Calculated properties

compound  symmetry  case  measured  method  remark  result
BaH₂O₇Cl₂  C2/c  P_O (site 4 of 4), substituted fraction x = 1/14  -  HSE06  -  calculated widest gap near the Fermi level 2.049 eV; calculated gap between filled and empty levels 2.049 eV; net spin moment of the cell 1 μB; largest spin moment on one atom 0.414 μB
NaLaC₂O₆  Pmc2₁  Ba_La, substituted fraction x = 1/4  -  TASK  -  calculated widest gap near the Fermi level 5.399 eV; calculated gap between filled and empty levels 0.000 eV
Cu₃Mo₂O₉  P1̄  Cr_Mo (site 2 of 2), substituted fraction x = 1/4  -  HSE06  -  calculated widest gap near the Fermi level 3.088 eV; calculated gap between filled and empty levels 3.088 eV; net spin moment of the cell 6 μB; largest spin moment on one atom 0.765 μB
CdZn₅S₂Se₄  P3m1  P_Se (site 1 of 4), substituted fraction x = 1/12  -  HSE06  -  calculated widest gap near the Fermi level 2.166 eV; calculated gap between filled and empty levels 0.000 eV
MgSnC₂O₆  R3̄  Ge_C, substituted fraction x = 1/14  -  B1WC  -  calculated widest gap near the Fermi level 4.742 eV; calculated gap between filled and empty levels 4.742 eV
Al₃NP₂  P4̄m2  N_P[0] (site 1 of 3), 48 atoms/cell  -  B3LYP  -  calculated widest gap near the Fermi level 1.653 eV; calculated gap between filled and empty levels 1.653 eV
Sr₂AlBiO₆  I4/m  v_Sr[0], 30 atoms/cell  -  HSE06  doubtful: a hybrid seldom loses a moment, so this one has probably kept a false state from its start  calculated widest gap near the Fermi level 3.159 eV; calculated gap between filled and empty levels 0.000 eV; net spin moment of the cell 0.000 μB; largest spin moment on one atom 0.000 μB
CsSiP2O7F  P21  Sb substituting for P (site 2 of 2), 1 in 8  -  HSE06  -  calculated widest gap near the Fermi level 5.391 eV; calculated gap between filled and empty levels 5.391 eV
Ba₂La₂CoTe₂O₁₂  R3̄  Fᵢ[0], 38 atoms/cell  -  HSE06  doubtful  calculated widest gap near the Fermi level 1.014 eV
WMo₃S₄Se₄  P6̄m2  S_Se[0] (next to 3 Mo), 36 atoms/cell  -  DD-PBE0  -  calculated widest gap near the Fermi level 1.055 eV; calculated gap between filled and empty levels 1.055 eV
ordered BeSe₀.₅Te₀.₅  P4̄m2  Sb_Se, substituted fraction x = 1/16  -  r2SCAN  -  calculated widest gap near the Fermi level 1.686 eV; calculated gap between filled and empty levels 0.189 eV
Ruddlesden-Popper Ba2SnO4  I4/mmm  Se substituting for O (next to 2 Sn), 1 in 20  -  HSE06  -  calculated widest gap near the Fermi level 3.646 eV; calculated gap between filled and empty levels 3.646 eV
In₂GaN₃  Cc  v_N[0] (site 2 of 3), 36 atoms/cell  -  HSE06  -  calculated widest gap near the Fermi level 1.980 eV; calculated gap between filled and empty levels 0.000 eV
zinc-blende CdSe  F4̄3m  Hg_Cd, substituted fraction x = 1/16  undoped CdSe (zincblende, F-43m): band gap = 1.7 eV (300 K)  HSE06  -  calculated widest gap near the Fermi level 1.387 eV; calculated gap between filled and empty levels 1.387 eV
La₄Cu₄O₄SSe₃  P4mm  Lu_La (site 3 of 3), substituted fraction x = 1/8  -  HSE06  -  calculated widest gap near the Fermi level 2.727 eV; calculated gap between filled and empty levels 2.727 eV
Ba₂SrB₂O₆  C2/m  -  -  HSE06  -  calculated widest gap near the Fermi level 5.328 eV; calculated gap between filled and empty levels 5.328 eV
Al₃AsSb₂  Pm  -  -  r2SCAN  -  calculated widest gap near the Fermi level 1.034 eV; calculated gap between filled and empty levels 1.034 eV
NaAlP2S6  Fdd2  -  -  HISS  -  calculated widest gap near the Fermi level 4.252 eV; calculated gap between filled and empty levels 4.252 eV
H₄MnPO₅F  P1̄  -  -  rVV10  -  calculated widest gap near the Fermi level 2.232 eV; calculated gap between filled and empty levels 2.232 eV
Sr₄As₂Te  Fd3̄m  Ba_Sr, 12.5% Ba-doped  -  PBEsol  -  calculated widest gap near the Fermi level 1.154 eV; calculated gap between filled and empty levels 1.154 eV
SrHfO₃  Pnma  K_Sr, substituted fraction x = 1/8  SrHfO3 (Pnma): band gap = 6.1 eV (film, spectroscopic ellipsometry)  rev-vdW-DF2  -  calculated widest gap near the Fermi level 4.199 eV; calculated gap between filled and empty levels 0.000 eV
Mg₂GeO₄  Fd3̄m  Cu_Ge, 25% Cu-doped  Mg2GeO4 (spinel, Fd-3m): optical gap = 5.1 eV (film, spectroscopic ellipsometry)  HSE06  -  calculated widest gap near the Fermi level 2.908 eV; calculated gap between filled and empty levels 1.399 eV; net spin moment of the cell 3 μB; largest spin moment on one atom 1.143 μB
InAl₃P₂Sb₂  P3m1  -  -  HSE06  -  calculated widest gap near the Fermi level 0.988 eV; calculated gap between filled and empty levels 0.988 eV
AcZnPO  R3̄m  Lu_Ac, substituted fraction x = 1/8  -  PBEsol  -  calculated widest gap near the Fermi level 0.986 eV; calculated gap between filled and empty levels 0.986 eV